wolframite-type scandium orthoniobate (No. 13), biaxial ε_∥ = +2%, (001) plane by LDA → calculated bandgap energy 3.47 eV; vs experiment: unstrained ScNbO4 (monoclinic wolframite-type, P2/c): band gap 4.8 eV (powder, UV-vis diffuse reflectance)
strontium lanthanum gallate (SrLaGaO4) (No. 107), +2% uniaxial strain parallel to [110] by PBEsol → lattice constant a 3.874 angstrom, unit cell dimension c 12.40 angstrom, ρ_calc 6.433 g/cc, mean nearest-neighbour (NN) spacing 2.102 angstrom, minimum first-shell coordination distance d_min of Sr 2.398 angstrom, first-shell Sr bond distance (max.) 2.792 angstrom; vs experiment: unstrained SrLaGaO4 (K2NiF4 type, I4/mmm): density 6.388 g/cm³
TaW3CN3 (No. 156) by PBEsol → N(E) within ~0.2 eV of E_F 0.378 states/eV per atom
Fe6CoPd (Amm2), +2.25% shear strain between [100] and [010] by MACE-MPA-0 (machine-learned potential) → E_strain 2.379 meV atom⁻¹, shear component of the stress tensor 2.741 GPa
tetragonal potassium chlorostannate (No. 128) by PET-OMat-S (machine-learned potential) → mean atomic volume 30.3 Å3/atom; vs experiment: volume 27.61 Å³/atom (diffraction)
Ru4GeSi3 (No. 146), -0.75% uniaxial strain parallel to [0001] by PBE → calculated bandgap energy 0.17 eV
Pb3SnSTe3 (No. 123) by SevenNet-l3i5 (machine-learned potential) → formation energy from the elements -0.39 eV/atom
TiSiC2 (No. 186) by PBEsol (remark: doubtful) → ⟨ε_∞⟩ 15.13
iridium palladium nickel germanide (Ir2PdNiGe4) (No. 6) by vdW-DF-cx → mean atomic volume 15.4 Å3/atom
alpha-germanium by TPSS → N(E) within ~0.2 eV of E_F 0.021 states/eV per atom
zinc-blende gallium bismide, biaxial ε_∥ = -1%, (110) plane by PET-MAD-S 1.6 (machine-learned potential) → E_strain 1.730 meV atom⁻¹, mean in-plane stress σ_∥ (positive = tensile) -0.900 GPa
tungsten monophosphide (WP) (No. 187) by PET-OMAD-S (machine-learned potential) → elastic constant C44 188.4 GPa